Computed values

PET-OMat-S (machine-learned potential) gives CoSe (space group P63/mmc) a volume per atom of 15 Å3/atom. In experiments on it, the volume is 15.12 Å³/atom (diffraction). MACE-MPA-0 (machine-learned potential) gives BiScO<sub>3</sub> (bismuth scandate) (space group #221) a volume per atom of 14 Å3/atom. Measurements on BiScO3 (C2) find a volume of 13.73 Å³/atom (diffraction). PET-OMat-S+D3(BJ) (machine-learned potential) gives ordered MoTe<sub>0.75</sub>S<sub>1.25</sub> (space group #8) a volume per atom of 20 Å3/atom. rigid-ion Morse (force field) gives orthorhombic barium orthosilicate (space group #62) (+0.75% biaxial strain in the (010) plane) a volume per atom of 17 Å3/atom. When unstrained Ba2SiO4 (Pnma) is measured, the volume is 15.84 Å³/atom (diffraction).